First-principles data

Calculations on ZnPbS<sub>2</sub> in Pmmn, no. 59 with PET-MAD-S 1.6 (machine-learned potential) yield an average volume per atom of 21 Å³/atom.
With PET-OMat-S (machine-learned potential), we obtain for Pd<sub>3</sub>Ni<sub>3</sub>GeSi<sub>2</sub> in Pm, no. 6 (+3% uniaxial strain along [100]) an average volume per atom of 13 Å³/atom.
Calculations on Sn<sub>2</sub>HfS<sub>6</sub> in P-3m1, no. 164 with RPBE yield a theoretical energy gap of 1.1 eV.
With DFT-PBEsol, we obtain for θ-Al<sub>2</sub>O<sub>3</sub> (+1.6% biaxial strain in the (001) plane, other dimensions held) an avg. NN distance r<sub>NN</sub> of 1.807 Å, a distance from oxygen to the closest atom in its first coordination shell of 1.771 Å and a largest O–ligand distance in the first coordination shell of 2.032 Å.
With PET-OMat-S (machine-learned potential), we obtain for HgCr<sub>2</sub>S<sub>4</sub> in Fd-3m, no. 227 (-2% uniaxial strain along [110]) a strain-induced change in total energy of 2.143 meV atom⁻¹ and a uniaxial normal stress (compression negative) of -1.764 GPa.
With PET-OMat-S (machine-learned potential), we obtain for BaEuNi<sub>4</sub>P<sub>4</sub> in C2/m, no. 12 an average volume per atom of 17 Å³/atom.
With DFT-PBE, we obtain for LaBiAl<sub>2</sub>O<sub>6</sub> in P4<sub>2</sub>/mcm, no. 132 an average volume per atom of 11 Å³/atom.
With DFT-PBEsol, we obtain for YNbO<sub>4</sub> in P2<sub>1</sub>/c, no. 14 (-1.5% biaxial strain in the (100) plane) a direction-averaged hole mass m<sub>h</sub> (harmonic mean) of 3.354 m0, a strain-induced change in total energy of 6.034 meV atom⁻¹ and an average in-plane stress (tensile positive) of -4.727 GPa.
Calculations on wurtzite GaN in P63mc with PBEsol+D3(BJ) yield an average volume per atom of 11 Å³/atom. Experimentally, it has a volume of 11.52 Å³/atom (diffraction).
With DFT-PBEsol, we obtain for wurtzite AlN in P63mc a heat of formation of -1.5 eV atom⁻¹. When AlN (P63mc) is measured, the formation enthalpy is -318 kJ/mol (298.15 K).
With rev-vdW-DF2, we obtain for ordered MgSe<sub>0.75</sub>S<sub>0.25</sub> in Pm-3m, no. 221 an average volume per atom of 20 Å³/atom.
With PBE+U, we obtain for AgMnFeF<sub>6</sub> in P321, no. 150 an average volume per atom of 15 Å³/atom.
Calculations on CaMg<sub>2</sub>AsBi in P3m1, no. 156 with DFT-HSE06 yield a theoretical energy gap of 1.2 eV.
Calculations on AlBNSb in P-6m2, no. 187 with PET-MAD-S 1.6+D3(BJ) (machine-learned potential) yield a heat of formation of 0.3 eV atom⁻¹.
Calculations on HfZrTiN3 in Imm2 (+0.75% uniaxial strain along [100]) with AM05 yield an electronic DOS in a window of about ±0.2 eV centered on the Fermi energy of 0.376 states/eV per atom.
Calculations on TiMoN<sub>2</sub> in P-6m2, no. 187 with WC yield an electronic DOS in a window of about ±0.2 eV centered on the Fermi energy of 0.438 states/eV per atom, a Fermi velocity averaged over the Fermi surface of 4.606 10⁵ m/s, a shear modulus (VRH average) of 63.44 GPa, an E<sub>Hill</sub> of 176.5 GPa, a C<sub>11</sub> of 343.8 GPa and a C<sub>12</sub> of 298.2 GPa.